Calculated properties

compound; symmetry; system; functional; result; experiment
monoclinic ordered Hf0.5Zr1.5NiGeSi; Cm; 10 GPa; r2SCAN meta-GGA; "a 9.674 Å; b 3.827 Å; lattice parameter c 9.400 Å; theoretical density 8.335 g/cm³; avg. NN distance rNN 2.448 Å; distance from zirconium to the closest atom in its first coordination shell 2.667 Å"; -
hexagonal PdS; P63/mmc; -; DFT (PBEsol); "a 3.587 Å; lattice parameter c 5.648 Å; theoretical density 7.309 g/cm³; avg. NN distance rNN 2.506 Å; distance from palladium to the closest atom in its first coordination shell 2.506 Å; maximum distance from Pd to its first-shell neighbors 2.824 Å"; PdS (P42/m): density = 6.6 g/cm³ (298 K)
rhombohedral AgAuCu2In; R3m; -; r2SCAN meta-GGA; "a 2.980 Å; lattice parameter c 32.15 Å; theoretical density 11.02 g/cm³; avg. NN distance rNN 2.677 Å"; -
trigonal Ag2C2CaO6; P-3; -; r²SCAN+rVV10; "a 5.333 Å; lattice parameter c 5.795 Å; theoretical density 4.372 g/cm³; avg. NN distance rNN 1.570 Å"; -
tetragonal Pb2SnSrTe4; P4/mmm; -; r2SCAN meta-GGA; "a 4.621 Å; lattice parameter c 13.18 Å; theoretical density 6.675 g/cm³; avg. NN distance rNN 3.237 Å; distance from tin to the closest atom in its first coordination shell 3.205 Å; maximum distance from Sn to its first-shell neighbors 3.268 Å"; -
rhombohedral As3In7P4; R3m; -; r2SCAN meta-GGA; "a 4.237 Å; lattice parameter c 72.67 Å; theoretical density 5.082 g/cm³; avg. NN distance rNN 2.582 Å"; -
C2N2Te3; Pnma; +3.6% biaxial strain in the (100) plane; r²SCAN+D3(BJ); "a 9.930 Å; b 15.18 Å; lattice parameter c 4.954 Å; theoretical density 3.867 g/cm³; avg. NN distance rNN 1.644 Å; distance from tellurium to the closest atom in its first coordination shell 2.059 Å"; -
orthorhombic B4CaO7; Cmcm; biaxial ε∥ = +3.6%, (001) plane; r2SCAN meta-GGA; "a 11.44 Å; b 7.170 Å; lattice parameter c 5.106 Å; theoretical density 3.099 g/cm³; avg. NN distance rNN 1.516 Å; distance from boron to the closest atom in its first coordination shell 1.385 Å"; -
D019 V3Sn; P63/mmc; -; r2SCAN meta-GGA; "a 5.619 Å; lattice parameter c 4.506 Å; theoretical density 7.320 g/cm³; avg. NN distance rNN 2.599 Å; distance from tin to the closest atom in its first coordination shell 2.814 Å; maximum distance from Sn to its first-shell neighbors 2.874 Å"; a = 5.694, c = 4.555 Å (diffraction)
InAl3P3As; P3m1; -; r2SCAN meta-GGA; "a 3.970 Å; lattice parameter c 13.08 Å; theoretical density 3.383 g/cm³; avg. NN distance rNN 2.405 Å"; -
hexagonal Ga2Gd; P6/mmm; -; DFT (PBEsol); "a 4.188 Å; lattice parameter c 4.072 Å; theoretical density 7.967 g/cm³; avg. NN distance rNN 2.665 Å; distance from gallium to the closest atom in its first coordination shell 2.418 Å; maximum distance from Ga to its first-shell neighbors 2.418 Å"; a = 4.223, c = 4.137 Å (AlB2 type)
monoclinic Ge3PbSSe3; Cm; uniaxial [010] strain of -0.75%; HSE06 hybrid DFT; "a 14.49 Å; b 3.948 Å; lattice parameter c 6.944 Å; theoretical density 5.884 g/cm³; avg. NN distance rNN 2.631 Å; distance from selenium to the closest atom in its first coordination shell 2.563 Å"; -
monoclinic ordered Al0.25In0.125Ga0.625As0.875Sb0.125; Pm; uniaxial [001] strain of -0.5%; r2SCAN meta-GGA; "a 7.090 Å; b 4.090 Å; lattice parameter c 13.54 Å; theoretical density 4.997 g/cm³; avg. NN distance rNN 2.475 Å; distance from gallium to the closest atom in its first coordination shell 2.430 Å"; -
InGaS3; P61; -; HSE06 hybrid DFT; "a 6.789 Å; lattice parameter c 18.14 Å; theoretical density 3.863 g/cm³; avg. NN distance rNN 2.312 Å; distance from gallium to the closest atom in its first coordination shell 2.250 Å; maximum distance from Ga to its first-shell neighbors 2.318 Å"; a = 6.6, c = 17.9 Å (hexagonal, single crystal, 100 K, single-crystal X-ray diffraction)
Se2Cl; C2/m; -; rev-vdW-DF2; "a 12.60 Å; b 3.599 Å; lattice parameter c 7.602 Å; theoretical density 4.188 g/cm³; avg. NN distance rNN 2.557 Å; β (conventional cell) 117.2 °"; -
YPt2Sn; P63/mmc; -; r2SCAN meta-GGA; "a 4.529 Å; lattice parameter c 9.094 Å; theoretical density 12.29 g/cm³; avg. NN distance rNN 2.802 Å; distance from yttrium to the closest atom in its first coordination shell 2.998 Å; maximum distance from Y to its first-shell neighbors 3.081 Å"; -
Ti3Cu4; I4/mmm; -1.2% biaxial strain in the (001) plane; r2SCAN meta-GGA; "a 3.079 Å; lattice parameter c 20.07 Å; theoretical density 6.943 g/cm³; avg. NN distance rNN 2.561 Å; distance from titanium to the closest atom in its first coordination shell 2.602 Å; maximum distance from Ti to its first-shell neighbors 3.188 Å"; unstrained Ti3Cu4 (tetragonal, I4/mmm): a = 3.13, c = 19.94 Å
tetragonal Al2BaO6Sn; P4/mmm; 12 GPa; r2SCAN meta-GGA; "a 3.728 Å; lattice parameter c 7.248 Å; theoretical density 6.694 g/cm³; avg. NN distance rNN 1.971 Å; distance from oxygen to the closest atom in its first coordination shell 1.758 Å; maximum distance from O to its first-shell neighbors 1.873 Å"; -
tetragonal Mn3RhTi4; P4/mmm; uniaxial [110] strain of -3%; r2SCAN meta-GGA; "a 2.967 Å; lattice parameter c 12.10 Å; theoretical density 7.167 g/cm³; avg. NN distance rNN 2.516 Å; distance from manganese to the closest atom in its first coordination shell 2.478 Å; maximum distance from Mn to its first-shell neighbors 2.628 Å"; -
rhombohedral CuS2Sc5Se6; R3m; biaxial ε∥ = +0.5%, (0001) plane; HSE06 hybrid DFT; "a 7.786 Å; lattice parameter c 18.97 Å; theoretical density 4.133 g/cm³; avg. NN distance rNN 2.513 Å; distance from scandium to the closest atom in its first coordination shell 2.456 Å; maximum distance from Sc to its first-shell neighbors 2.754 Å"; -
In3GaP2Sb2; Cm; -; r2SCAN meta-GGA; "a 14.38 Å; b 4.308 Å; lattice parameter c 7.512 Å; theoretical density 5.218 g/cm³; avg. NN distance rNN 2.563 Å; β (conventional cell) 100.2 °"; -
orthorhombic ordered Cd0.2Hg0.8Se0.2Te0.8; Imm2; -; r2SCAN meta-GGA; "a 4.593 Å; b 22.94 Å; lattice parameter c 6.476 Å; theoretical density 7.320 g/cm³; avg. NN distance rNN 2.772 Å; distance from cadmium to the closest atom in its first coordination shell 2.696 Å"; -
VPd2; Immm; +2% biaxial strain in the (010) plane; r2SCAN meta-GGA; "a 2.774 Å; b 3.667 Å; lattice parameter c 8.420 Å; theoretical density 10.22 g/cm³; avg. NN distance rNN 2.666 Å; distance from palladium to the closest atom in its first coordination shell 2.666 Å"; VPd2 (Immm): a = 2.75, b = 3.751, c = 8.25 Å (diffraction, on the paper's own axes)
rhombohedral S2V; R3m; 0.5 GPa; r²SCAN+D3(BJ); "a 3.164 Å; lattice parameter c 17.79 Å; theoretical density 3.717 g/cm³; avg. NN distance rNN 2.348 Å; mean distance between the sulfur site and the 3 closest atoms 2.349 Å"; -